DFT results

PBEsol predicts that FrCsPb2F6 (Fm-3m) (-1.6% biaxial strain in the (111) plane) (remark: without LO-TO splitting) has a top optical phonon of 425 cm⁻¹.
PBEsol predicts that tetragonal Au₃Ag₂ (#139) (remark: without LO-TO splitting) has a top optical phonon of 160 cm⁻¹.
PET-OMat-S (machine-learned potential) predicts that tetragonal Ti₄PtCu (#123) (remark: without LO-TO splitting) has a top optical phonon of 313 cm⁻¹.
PBEsol predicts that tetragonal Na₂MoF₅ (#123) (remark: not the ground state; without LO-TO splitting) has a top optical phonon of 633 cm⁻¹.
LDA gives rhombohedral YTlSTe (#160) (remark: without LO-TO splitting) a top optical phonon of 224 cm⁻¹.
MEAM (force field) predicts that Pt3Al (Pm-3m) (+0.8% biaxial strain in the (110) plane) (remark: without LO-TO splitting) has a top optical phonon of 362 cm⁻¹.
PBEsol gives tetragonal Sc₄HfTaCo₆ (#139) (remark: without LO-TO splitting) a top optical phonon of 288 cm⁻¹.
PBEsol gives orthorhombic NbIrAgPt (#47) (remark: without LO-TO splitting) a top optical phonon of 203 cm⁻¹.
HSE06 gives cubic Fe₃Ge (#221) (remark: without LO-TO splitting) a top optical phonon of 296 cm⁻¹.
PBEsol gives NaBaAs (P63/mmc) (remark: without LO-TO splitting) a top optical phonon of 172 cm⁻¹.
PBEsol gives orthorhombic MnInNO (#26) (remark: not the ground state; without LO-TO splitting) a top optical phonon of 503 cm⁻¹.
PBEsol gives cubic Cs₂LiTlCl₆ (#225) (remark: without LO-TO splitting) a top optical phonon of 262 cm⁻¹.
LDA gives cubic AuPdSb (#216) (remark: without LO-TO splitting) a top optical phonon of 164 cm⁻¹.
PBEsol gives trigonal MoPt₂Au₂ (#164) (remark: without LO-TO splitting) a top optical phonon of 232 cm⁻¹.
PBEsol gives BaMnWO6 (P312) (+1% uniaxial strain along [11-20]) (remark: without LO-TO splitting) a top optical phonon of 780 cm⁻¹.
r²SCAN gives Ga4AlBN6 (R3) (at 8 GPa) (remark: without LO-TO splitting) a top optical phonon of 833 cm⁻¹.
EAM (force field) predicts that cubic ZrPtNi₄ (#216) (pressurized to 5 GPa) (remark: without LO-TO splitting) has a top optical phonon of 432 cm⁻¹.
r²SCAN predicts that LaBiRuAlO6 (R3) (at 6 GPa) (remark: without LO-TO splitting) has a top optical phonon of 752 cm⁻¹.
PBEsol predicts that tetragonal magnesium germanium nitride (#122) (pressurized to 6 GPa) (remark: without LO-TO splitting) has a top optical phonon of 767 cm⁻¹.
r²SCAN predicts that orthorhombic MgHg₄SeTe₄ (#44) (remark: without LO-TO splitting) has a top optical phonon of 259 cm⁻¹.
PET-OMAD-S+D3(BJ) (machine-learned potential) predicts that Ga5Al2P3Sb4 (R3m) (remark: without LO-TO splitting) has a top optical phonon of 434 cm⁻¹.
PBEsol predicts that orthorhombic HfNbTa₂Ge₂ (#63) (pressurized to 2.5 GPa) (remark: without LO-TO splitting) has a top optical phonon of 277 cm⁻¹.
PBEsol predicts that orthorhombic aluminum orthovanadate (#63) (remark: without LO-TO splitting) has a top optical phonon of 976 cm⁻¹.
HSE06 predicts that hexagonal LaCu₃Al₂ (#191) (remark: without LO-TO splitting) has a top optical phonon of 311 cm⁻¹.
PET-OMat-S (machine-learned potential) predicts that orthorhombic barium molybdate(VI) (#63) (remark: without LO-TO splitting) has a top optical phonon of 832 cm⁻¹. Experimentally, BaMoO4 (I41/a) has a highest zone-centre phonon of 892 cm⁻¹ (spontaneous Raman).
PBEsol predicts that tetragonal YZrIr₂Al (#119) (remark: without LO-TO splitting) has a top optical phonon of 340 cm⁻¹.
PBEsol gives tetragonal Rb₂PbF₂Cl₂ (#139) (remark: without LO-TO splitting) a top optical phonon of 196 cm⁻¹.
SevenNet-l3i5 (machine-learned potential) gives tetragonal Cd₅S₃Se₂ (#119) (remark: without LO-TO splitting) a top optical phonon of 258 cm⁻¹.
PET-OMAD-S+D3(BJ) (machine-learned potential) gives trigonal KNaCu₂Se₂ (#164) (ε_biax = -3% in the (0001) plane, all other strains zero) (remark: without LO-TO splitting) a top optical phonon of 278 cm⁻¹.
PBEsol gives ZrMo5Ge2 (P-4m2) (remark: without LO-TO splitting) a top optical phonon of 337 cm⁻¹.
HSE06 gives orthorhombic TaNbBi₂O₁₀ (#38) (remark: without LO-TO splitting) a top optical phonon of 939 cm⁻¹.
EAM (force field) predicts that Pt5Ag (P4/mmm) (remark: without LO-TO splitting) has a top optical phonon of 169 cm⁻¹.